Simulation summary

hexagonal PdHfP in P-62m
functional: TM
volume per atom: 15.4 Å³ per atom

rhombohedral PdPt3Te8 in R-3m
functional: r2SCAN+D3(BJ)
volume per atom: 26.7 Å³ per atom

BaAuAgGe2 in I-4m2
functional: SevenNet-0 (machine-learned potential)
volume per atom: 23.6 Å³ per atom

tetragonal Fe4WTa5 in P4/mmm, at 3 GPa
functional: hybrid DFT (HSE06)
volume per atom: 15.3 Å³ per atom

trigonal WNb6TaC4 in P3m1, +1% biaxial strain in the (0001) plane
functional: DFT (PBEsol)
volume per atom: 13.8 Å³ per atom

monoclinic Mo3HfC2N2 in C2/m
functional: PET-OMat-S (machine-learned potential)
volume per atom: 10.9 Å³ per atom

Ba3SnHf2O9 in P4/mmm, at 1.5 GPa
functional: DFT (PBEsol)
volume per atom: 14.2 Å³ per atom

Hg2PbBi5 in Cm
functional: DFT (PBEsol)
volume per atom: 29.2 Å³ per atom

tetragonal AuNiAg2 in P4/mmm
functional: PET-OMAD-S (machine-learned potential)
volume per atom: 15.1 Å³ per atom

niningerite (magnesium sulfide)
functional: hybrid DFT (HSE06)
volume per atom: 17.5 Å³ per atom
experimental value: volume 17.61 Å³/atom (diffraction)

orthorhombic Sn4Mo3ReW4 in Amm2, +0.75% biaxial strain in the (100) plane
functional: hybrid DFT (HSE06)
volume per atom: 18.5 Å³ per atom

tetragonal UAsSe in I4/mmm
functional: DFT (r2SCAN)
volume per atom: 23.1 Å³ per atom
experimental value: UAsSe (P4/nmm): volume 22.11 Å³/atom (diffraction)

cubic PbMgBa6O2 in Fm-3m, +2% biaxial strain in the (001) plane
functional: r2SCAN+rVV10
volume per atom: 34.0 Å³ per atom

PdAu3Sn6 in P3m1
functional: DFT (r2SCAN)
volume per atom: 23.7 Å³ per atom

Ag2HgGeSe2Te2 in C2
functional: PET-OMAD-S (machine-learned potential)
volume per atom: 28.5 Å³ per atom

trigonal Gd2CN2O2 in P-3m1
functional: DFT (PBEsol)
volume per atom: 14.2 Å³ per atom

monoclinic Ta2As2P in Cm
functional: PET-OMat-S (machine-learned potential)
volume per atom: 18.4 Å³ per atom

monoclinic W6Nb in C2/m
functional: DFT (LDA)
volume per atom: 15.7 Å³ per atom

monoclinic Ru5Nb4Ta in P2/m, at 5 GPa
functional: DFT (PBEsol)
volume per atom: 15.2 Å³ per atom

monoclinic Ge2SnSe2Te2 in C2/m
functional: vdW-DF-cx
volume per atom: 27.6 Å³ per atom

tetragonal Au4Zr in I4/m, -1% biaxial strain in the (001) plane
functional: DFT (PBEsol)
volume per atom: 17.5 Å³ per atom

trigonal TiTa3C2Ge2 in P3m1
functional: DFT (r2SCAN)
volume per atom: 13.9 Å³ per atom

MnCo2Ni in P4/mmm
functional: PET-OMat-S (machine-learned potential)
remark: not the ground state
volume per atom: 10.8 Å³ per atom

tetragonal PdN2F14 in I4/m, +4.5% biaxial strain in the (001) plane
functional: rev-vdW-DF2
volume per atom: 13.5 Å³ per atom